Calculated properties

crystal	symmetry	method	remark	V/N [Å3/atom]	observed
Ta$_{2}$RuRh	Fm$\bar{3}$m	DFT-r2SCAN	-	15.9	-
BaRhInSn	R3m	AM05	-	27.6	-
CaHgNi$_{4}$	F$\bar{4}$3m	DFT-r2SCAN	doubtful: the cells may be in different spin or electronic states, so their differences needn't come from the stated change	14.2	-
CdGeP$_{2}$ chalcopyrite	-	DFT (LDA)	-	21.8	volume 22.15 Å³/atom (diffraction)